In the lab, La2O6S (C2/c) shows a = 14.349, b = 4.285, c = 8.386 Å (powder, neutron and X-ray diffraction, on the paper's own axes). When La$_{2}$O$_{6}$S (C2/c, #15) is calculated with HSE06, the lattice constant a is 14.401 Å, the b is 4.288 Å, the c-axis lattice parameter is 8.391 Å and the interaxial angle β is 107.09 °.